Computed values

Calculations on WSSe (space group P-6m2) with PBE+D3(BJ) yield a calculated widest gap near the Fermi level of 0.848 eV and a calculated gap between filled and empty levels of 0.848 eV. Measurements on WSSe (P3m1) find an optical gap of 1.89 eV (film, 1 layer, 4 K, reflectance contrast and photoluminescence). Calculations on a neutral Zn-on-Te antisite (site 4 of 4) in Zn$_3$Cd$_2$SeTe$_4$ (space group Cm, #8) (30-atom cell) with HSE03 yield a calculated widest gap near the Fermi level of 0.715 eV and a calculated gap between filled and empty levels of 0.000 eV. With HSE06, we obtain for a neutral Pb vacancy in Ca2PbO4 (space group Pbam) (28-atom cell) (remark: doubtful) a calculated widest gap near the Fermi level of 0.980 eV. In experiments on undoped Ca2PbO4 (orthorhombic, Pbam), the band gap is 2.94 eV (powder). Calculations on a free-standing 2D crystal of Ga$_3$InSe$_4$ with HSE06 yield a calculated widest gap near the Fermi level of 2.621 eV and a calculated gap between filled and empty levels of 2.621 eV. Calculations on a neutral Sn vacancy in SnSiO4 (space group I41/amd) (36-atom cell) with r2SCAN yield a calculated widest gap near the Fermi level of 1.100 eV and a calculated gap between filled and empty levels of 0.000 eV. With PBE, we obtain for polar orthorhombic zirconium oxide a calculated widest gap near the Fermi level of 3.919 eV and a calculated gap between filled and empty levels of 3.919 eV. As measured, ZrO2 (phase not stated) has a band gap of 5.8 eV (indirect). With HSE06@PBE, we obtain for a neutral O vacancy (next to 4 Zn) in MgZn2O3 (space group I-4m2) (under -2.4% of biaxial strain in the (001) plane, 30-atom cell) a calculated widest gap near the Fermi level of 3.517 eV and a calculated gap between filled and empty levels of 3.517 eV. In the lab, MgZn2O3 (alloy, P63mc) shows a band gap of 3.99 eV (film, optical transmission). With PBEsol, we obtain for rock salt strontium sulphide (space group Fm$\bar{3}$m, #225) a calculated widest gap near the Fermi level of 2.279 eV and a calculated gap between filled and empty levels of 2.279 eV. Experimentally, it has a band gap of 4.32 eV (an indirect gap, at an unstated temperature). With LDA, we obtain for SnSSe (space group P$\bar{3}$m1, #164) (under -0.8% of biaxial strain in the (0001) plane (on the ordered crystal's own axes)) a calculated widest gap near the Fermi level of 0.683 eV and a calculated gap between filled and empty levels of 0.683 eV. Experimentally, SnSSe (alloy, P-3m1) has a band gap of 1.59 eV (nanostructure, diffuse reflectance). Calculations on a neutral O vacancy defect (site 1 of 3) in tantalum(V) oxide (space group Pbam, #55) (28-atom cell) with PBE yield a calculated widest gap near the Fermi level of 2.645 eV and a calculated gap between filled and empty levels of 0.212 eV. As measured, undoped Ta2O5 (phase not stated) has a band gap of 3.9 eV. Calculations on a Ti-for-vanadium substitution in Li2CuVS4 (space group P-42m, tetragonal) (1/4 substitution) with PBEsol yield a calculated widest gap near the Fermi level of 1.230 eV and a calculated gap between filled and empty levels of 0.000 eV. Calculations on In2GaP3 (space group P3m1) with HSE03 yield a calculated widest gap near the Fermi level of 1.263 eV and a calculated gap between filled and empty levels of 1.263 eV. With r2SCAN, we obtain for neutral interstitial Al in AlGaSbAs (space group R3m, #160) (28-atom cell) a calculated widest gap near the Fermi level of 0.760 eV and a calculated gap between filled and empty levels of 0.000 eV. With HSE06, we obtain for ZnCd$_4$MgTe$_6$ (space group Cm, #8) a calculated widest gap near the Fermi level of 1.696 eV and a calculated gap between filled and empty levels of 1.696 eV. With PBE+D3(BJ), we obtain for a neutral S vacancy defect (next to 2 Pt and 1 Sn) in PtSnS$_4$ (space group P2/m, #10) (under -2.25% of biaxial strain in the (001) plane ({10-10} on the underlying hexagonal axes), 24-atom cell) a calculated widest gap near the Fermi level of 0.312 eV and a calculated gap between filled and empty levels of 0.312 eV. Calculations on Cd substituting for Au in Rb3AuO2 (space group R-3c) (1 in 4) with PBE+D3 (remark: doubtful: the moment doesn't fit the electron count, so bands are partly filled on this k-mesh) yield a calculated widest gap near the Fermi level of 1.114 eV and a calculated gap between filled and empty levels of 0.000 eV. Calculations on Sr at the Mg position in OsMg$_2$H$_6$ (space group Fm$\bar{3}$m, #225) (1 in 8) with PBE yield a calculated widest gap near the Fermi level of 3.163 eV and a calculated gap between filled and empty levels of 3.163 eV. With HSE06@PBE, we obtain for neutral interstitial O in Zn$_2$CdMgO$_4$ (space group P3m1, #156) (32-atom cell) a calculated widest gap near the Fermi level of 2.138 eV and a calculated gap between filled and empty levels of 2.138 eV. With LAK, we obtain for Zn at the B position in cristobalite-type boron phosphate (space group I$\bar{4}$, #82) (20% Zn) a calculated widest gap near the Fermi level of 6.718 eV and a calculated gap between filled and empty levels of 0.180 eV. Calculations on Ga$_2$SbAs (space group P$\bar{4}$m2, #115) with r²SCANh yield a calculated widest gap near the Fermi level of 0.921 eV and a calculated gap between filled and empty levels of 0.921 eV. In experiments on GaAs0.5Sb0.5 (alloy, F-43m), the band gap is 0.81 eV. With B3LYP, we obtain for zinc blende indium(III) antimonide (remark: doubtful: the run may have ended in a false, metastable or unconverged electronic or spin state) a calculated widest gap near the Fermi level of 0.340 eV and a calculated gap between filled and empty levels of 0.340 eV. In the lab, it shows a band gap of 0.18 eV (sphalerite, at Γ). Calculations on C at the N position (site 3 of 4) in InYN$_2$ (space group Cmmm, #65) (6.25% C) with PBEsol yield a calculated widest gap near the Fermi level of 0.795 eV and a calculated gap between filled and empty levels of 0.000 eV. With PBE, we obtain for Al$_2$AsSb (space group P$\bar{4}$m2, #115) a calculated widest gap near the Fermi level of 0.758 eV and a calculated gap between filled and empty levels of 0.758 eV. With PBE0, we obtain for a neutral Rb-on-K antisite defect in Au2 K1 Rb1 (space group Fm-3m) (32-atom simulation cell) (remark: doubtful: the run may have ended in a false, metastable or unconverged electronic or spin state) a calculated widest gap near the Fermi level of 0.918 eV and a calculated gap between filled and empty levels of 0.918 eV.